DFT results

hcp Ru was studied in PBEsol (remark: without LO-TO splitting), where its highest optical phonon frequency at Γ equals 267 cm⁻¹.

ordered PbS0.25Se0.75 (#47) was studied in r2SCAN (remark: doubtful), where its hole conductivity effective mass (directional harmonic mean) equals 0.131 m₀.

Within PET-MAD-S 1.6 (machine-learned potential), Br2Cl4Cs2S (#139) is found to have a ΔEf of -1.21 eV/atom.

Within PBEsol, Al2As3Ga5P4 (#160) is found to have an incompressibility of 78 GPa.

Cd2PbS3 (#44) (under uniaxial strain of +1.5% in the [001] direction) was studied in HSE06, where its calculated Eg equals 2.50 eV.

Within PET-MAD-S 1.6+D3(BJ) (machine-learned potential), NaIBr6 (R-3) is found to have a Hill shear modulus of 7.70 GPa, a Hill Young's modulus EH of 20.05 GPa, a second-order elastic constant C11 of 28.59 GPa, a second-order elastic constant C12 of 10.31 GPa, a second-order elastic constant C13 of 11.45 GPa and a second-order elastic constant C33 of 28.10 GPa.

hexagonal GeMn3 (under uniaxial strain of -1.5% in the [0001] direction) was studied in HSE06 (remark: without LO-TO splitting), where its highest optical phonon frequency at Γ equals 245 cm⁻¹.

Within PET-OMat-S (machine-learned potential), Ag4YZr (#65) is found to have a mean atomic volume of 20.4 Å3/atom.

Within N12, CN3Zr4 (#10) is found to have a mean atomic volume of 11.9 Å3/atom.

Ag2InSnSb2 (R3m) (-0.75% uniaxial strain along [0001]) was studied in PBEsol, where its mean atomic volume equals 25.0 Å3/atom.

InPS (P21/m) was studied in PET-OMat-S (machine-learned potential), where its incompressibility equals 56 GPa.

Within B3LYP, ordered Ba0.5Ca0.5Te (#160) is found to have a calculated Eg of 2.78 eV.

LaPt4Zn2 (#139) was studied in PBEsol, where its second-order elastic constant C33 equals 257.0 GPa, its second-order elastic constant C44 equals 27.89 GPa, its νH equals 0.408, its longitudinal sound velocity vl (polycrystalline) equals 3.731 km/s, its polycrystalline transverse sound velocity equals 1.473 km/s and its Debye characteristic temperature from elastic data equals 193.3 K.

YSn2N3 (P-3m1) was studied in vdW-DF2, where its Hill shear modulus equals 24.72 GPa, its Hill Young's modulus EH equals 69.00 GPa, its second-order elastic constant C11 equals 190.2 GPa, its second-order elastic constant C12 equals 81.58 GPa, its second-order elastic constant C13 equals 59.94 GPa and its second-order elastic constant C33 equals 209.2 GPa.

CaNNi (#131) was studied in r2SCAN, where its lattice parameter along the a axis equals 3.524 Å, its cell parameter along the c axis equals 7.050 Å, its density equals 4.277 g/cm^3 and its mean nearest-neighbor separation equals 2.006 Å. Experiment gives it a = 3.581, c = 7.01 Å (diffraction).

CdS (#160) was studied in r2SCAN, where its mean atomic volume equals 25.4 Å3/atom. When CdS (F-43m) is measured, the volume is 24.81 Å³/atom (diffraction).

Within PBEsol, Al2NiPt (#8) is found to have a calculated Eg of 0.00 eV.

Within HSE06, MgAuCu2 (I4/mmm) is found to have an average DOS within approximately ±0.2 eV of the Fermi level of 0.239 states/eV per atom and an average band velocity magnitude at EF of 13.86 10⁵ m/s.

Within MACE-MPA-0 (machine-learned potential), Al4Sn (I4/m) is found to have a second-order elastic constant C44 of 23.07 GPa, a νH of 0.374, a longitudinal sound velocity vl (polycrystalline) of 4.563 km/s, a polycrystalline transverse sound velocity of 2.044 km/s and a Debye characteristic temperature from elastic data of 259.9 K.

Within PET-OMat-S (machine-learned potential), CaPd2Sn (#166) (under uniaxial strain of +4.5% in the [1-100] direction) is found to have a wavenumber of the lowest-lying optical phonon at the Brillouin zone centre (negative if imaginary) of 67.03 cm⁻¹.

NbSe2 (P63/mmc) was studied in optB88-vdW (remark: without LO-TO splitting), where its highest optical phonon frequency at Γ equals 294 cm⁻¹.

Si2Ti2V (#127) (under uniaxial strain of +0.5% in the [110] direction) was studied in r2SCAN, where its wavenumber of the lowest-lying optical phonon at the Brillouin zone centre (negative if imaginary) equals 148.0 cm⁻¹.

Within r2SCAN, AsLaO4 (#141) is found to have a mean atomic volume of 15.0 Å3/atom.

In3SbTe2 (#71) (at a pressure of 0.5 GPa) was studied in HSE06, where its average DOS within approximately ±0.2 eV of the Fermi level equals 0.253 states/eV per atom.